DFT results

At the a learned potential, which relaxed it where DFT didn't level, LiScIrSn (F-43m, cubic) shows a MLIP-optimized volume of 16.49 Å³ per atom, a formation energy ΔEf predicted by a machine-learned interatomic potential (MLIP) for its own relaxed structure of -0.766 eV per atom and an energy relative to competing phases after MLIP-only relaxation of 1 meV atom⁻¹.
At the r2SCAN+rVV10 level, PbBiAsTe (P4/mmm, tetragonal) shows a net spin moment of 0.00 Bohr magnetons per atom.
According to r2SCAN meta-GGA, YAgSe2 (P2_12_12_1, orthorhombic) has a conduction-band effective mass of 0.98 m0.
Experiment gives CuGaO2 (Pna21) a band gap of 1.47 eV (powder, diffuse reflectance absorption edge). According to r2SCAN meta-GGA, wurtzite-derived β-copper(I) gallium oxide has a calculated Eg of 0.55 eV.
According to r2SCAN+rVV10, berndtite (stannic sulfide) (P-3m1, trigonal) has a calculated Kane energy EP of the lowest direct interband transition of 0.19 eV and a calculated absorption onset relative to the band gap of 0.51 eV.
According to HSE06, of the electrons alone, at long wavelengths, ZrB2O4F2 (Fmm2, orthorhombic) has a Δn of 0.247 and a real part of the refractive index of 1.623.
At the r2SCAN+rVV10 level, SiClF2 (P-1, triclinic) shows a heat of formation of -2.56 eV per atom.
According to r2SCAN meta-GGA, CaLaSi2H2 (Amm2) has a ρ(300 K) for 8 nm × 8 nm wire from r2SCAN of 34.5 micro-ohm cm.
At the r2SCAN meta-GGA level, tetragonal LiYO2 (I4_1/amd, tetragonal) shows an ion-clamped dielectric constant of 3.53, a lowest optic-mode frequency ω_opt,min of -57 1/cm and a maximum zone-center phonon frequency with LO-TO splitting of 696 1/cm.
According to r2SCAN meta-GGA, BaMg4Sb2Te2 (R-3m, rhombohedral) has a conduction-band effective mass of 0.42 m0.
At the r2SCAN+rVV10 level, Te7O12F4 (P1, triclinic) shows a heat of formation of -1.36 eV per atom.
According to r2SCAN+rVV10, BaAu2(SO4)2 (Ccce, orthorhombic) has a net spin moment of 0.00 Bohr magnetons per atom.
At the DFT (PBE) level, LiIr2B (Fm-3m) shows a net spin moment of 0.00 Bohr magnetons per atom.
At the r2SCAN+rVV10 level, Pb2O(SeO3) (C2/m, monoclinic) shows a heat of formation of -1.17 eV per atom.
According to PBE with spin-orbit coupling, by independent particles and with the shift to HSE06's gap, ThIrSb (F-43m, cubic) (gap: HSE06, wavelength: 589, thickness: 500) has an IPA optical dielectric constant including spin-orbit interaction of 18.74.
At the GW (G0W0 from r2SCAN) level, RbGa3 (I-4m2, tetragonal) (start: r²SCAN) shows a calculated Eg of 0.53 eV.
According to DFT (PBE), CuZnAl (P-62m, hexagonal) has a volume per atom of 14.2 Å³ per atom.
According to r2SCAN meta-GGA, ReGa4 (Im-3m, cubic) has a volume per atom of 19.0 Å³ per atom.
At the Boltzmann equation in PET-OMat, on a structure that the potential relaxed and DFT didn't level, K2Ni3S4 (Fddd, orthorhombic) (temperature: 300) shows an average lattice thermal conductivity at room temperature from the Boltzmann transport equation with a machine-learned potential of 1.51 W/m·K, a κL along the highest-κL direction (BTE, MLIP, 300 K) of 2.21 W/m·K, a lattice thermal conductivity along the least conductive direction at room temperature (BTE, machine-learned potential) of 0.29 W/m·K, an anisotropy factor κ_lat(max)/κ_lat(min) at room temperature from the BTE with MLIP force constants of 7.61, an average isotopically pure lattice thermal conductivity at room temperature (BTE, machine-learning potential) of 1.54 W/m·K and a mode-averaged relative phonon linewidth ⟨Γ/ω⟩ (MLFF + BTE, 300 K) of 2.4 %.
At the r2SCAN, from the optical spectrum level, Li8AlN (P3m1, trigonal) (wavelength: 800, thickness: 10) shows a plasma frequency of the conduction electrons of 5.07 eV.
In experiments on PtTe (P63/mmc), the volume is 19.93 Å³/atom (diffraction). At the r2SCAN+rVV10 level, PtTe (P6_3/mmc, hexagonal) shows a volume per atom of 21.6 Å³ per atom.
At the r2SCAN+rVV10 level, potassium metasilicate (Cmcm, orthorhombic) shows a net spin moment of 0.00 Bohr magnetons per atom.
At the r2SCAN meta-GGA level, Pa2AsP (R-3m) shows a heat of formation of -1.34 eV per atom.
According to r2SCAN meta-GGA, HfNF (Pmmn, orthorhombic) has an ion-clamped dielectric constant of 5.09.